Calculated properties

With DFT-PBEsol, we obtain for MgAs2 (P21/m) a heat of formation of -0.2 eV/atom.
Calculations on GaAgPdHf (F-43m) with vdW-DF2 yield a density of states N(E) averaged over approximately EF ± 0.2 eV of 0.430 states/eV per atom, an average vF of 5.466 10⁵ m/s, a c11 of 94.46 GPa, a c12 of 105.6 GPa and a c44 of 31.49 GPa.
Calculations on Sc3N2 (R-3m) with DFT-PBEsol yield a softest optical mode frequency at q = 0 (negative if unstable) of 138.9 cm-1.
With DFT-PBEsol, we obtain for Cs3RbTe2 (P-4m2) (+1.5% biaxial strain in the (001) plane) a strain-induced change in total energy of 1.510 meV atom⁻¹ and a half-trace of the in-plane stress tensor (compression negative) of 0.291 GPa.
Calculations on B4N3As (P3m1) (+2.4% biaxial strain in the (0001) plane, other dimensions held) with v2-sregTM yield a density of states N(E) averaged over approximately EF ± 0.2 eV of 0.123 states/eV per atom.
Calculations on Pt2YSc (Amm2) with DFT (r2SCAN) yield a total EPC strength λ of 0.369 and an electronic mean free path ℓ at 300 K of 6.060 nm.
Calculations on Na4Cl3Br (Pm-3m) with DFT (r2SCAN) yield a relative permittivity εr (electronic contribution, averaged over directions) of 2.487, a polarization-averaged long-wavelength refractive index of 1.577 and an extraordinary minus ordinary refractive index of 0.000.
Calculations on periclase (magnesium monoxide) (under +3% shear between [001] and [110]) with hybrid DFT (HSE06) yield a computed band gap of 6.4 eV. Experimentally, unstrained MgO (rock-salt, Fm-3m) has a band gap of 7.8 eV (approximate).
Calculations on V2TaC (P63/mmc) with DFT-PBEsol yield a heat of formation of -0.3 eV/atom.
With DFT (LDA), we obtain for Al4InP4Sb (R3m) (+1.5% uniaxial deformation along [11-20]) a strain-induced change in total energy of 1.708 meV atom⁻¹ and an applied uniaxial stress (σ > 0 for tension) of 1.606 GPa.
Calculations on Ga4NP2Bi (Pmm2) with r2SCAN+rVV10 yield a computed band gap of 0.0 eV.
With SevenNet-l3i5 (machine-learned potential), we obtain for GaAl2Zn3Ir6 (Immm) (under +1.2% shear between [001] and [010]) a softest optical mode frequency at q = 0 (negative if unstable) of 78.56 cm-1.
Calculations on Ni2ZrLaGe2 (P-3m1) with DFT-PBEsol yield an average volume per atom of 18 Å³/atom.
Calculations on Sb2Se2Te (R3m) (-1% uniaxial deformation along [0001]) with DFT (LDA) (remark: without LO-TO splitting) yield an ω_max(Γ) of 190 cm-1.
With DFT (r2SCAN), we obtain for PtHfSi (F-43m) a crystallographic density Dx of 11.97 g/cm³, a mean nearest-neighbour distance of 2.625 Å, a unit-cell parameter a of 6.063 Å and a minimum distance from Pt to any other atom of 2.625 Å.
Calculations on tellurium(IV) oxide (TeO2) (Pmc21) with rVV10 yield a computed smallest direct gap of 2.946 eV. As measured, TeO2 (alpha-TeO2 (paratellurite), P41212) has a smallest direct gap of 3.79 eV (powder, diffuse reflectance spectroscopy).
Calculations on HfCa6Se7S (I4mm) with DFT-PBEsol yield a static dielectric constant ε0 of 13.
Calculations on Al3InAs4 (I-42m) (cell parameters taken from InAl3P4) with DFT (r2SCAN) yield a mean nearest-neighbour distance of 2.390 Å and a ⟨d⟩ from the As site to its 4 NNs of 2.415 Å.
With DFT-PBEsol, we obtain for In2CuAgNi2 (P3m1) ((11-20) in-plane biaxial strain of -3%, no out-of-plane cell relaxation) a density of states N(E) averaged over approximately EF ± 0.2 eV of 0.441 states/eV per atom, a strain-induced change in total energy of 26.99 meV atom⁻¹ and a half-trace of the in-plane stress tensor (compression negative) of -10.77 GPa.
Calculations on ScCu2 (P6/mmm) with MACE-MPA-0 (machine-learned potential) yield an average volume per atom of 16 Å³/atom.
With DFT (r2SCAN), we obtain for L12 FePt3 (Pm-3m) (+1.6% biaxial strain in the (001) plane, other dimensions held) (remark: not the ground state) a density of states N(E) averaged over approximately EF ± 0.2 eV of 0.714 states/eV per atom, an average vF of 4.230 10⁵ m/s, a spin polarization near EF of -24.17 %, a largest on-site spin moment of 3.611 Bohr magnetons, a strain-induced change in total energy of 11.74 meV atom⁻¹ and a half-trace of the in-plane stress tensor (compression negative) of 7.746 GPa. In the lab, unstrained FePt3 (Pm-3m) shows an ordered moment of 3.3 μB (for Fe).
With r2SCAN+D3(BJ), we obtain for N2IBrCl2 (P-1) a crystallographic density Dx of 2.862 g/cm³, a mean nearest-neighbour distance of 1.994 Å, a unit-cell parameter a of 7.719 Å, a b-axis length of 7.757 Å, a c lattice constant of 7.774 Å and an average nearest-neighbor distance around Br (CN = 2) of 2.406 Å.
With r2SCAN+SOC, we obtain for Ge3Si3C2 (R3m) a heat of formation of 0.4 eV/atom.
Calculations on AlGa3N4 (I-42m) ((001) in-plane biaxial strain of +2.4%, no out-of-plane cell relaxation) with PET-MAD-S 1.6 (machine-learned potential) yield a strain-induced change in total energy of 16.52 meV atom⁻¹ and a half-trace of the in-plane stress tensor (compression negative) of 9.450 GPa.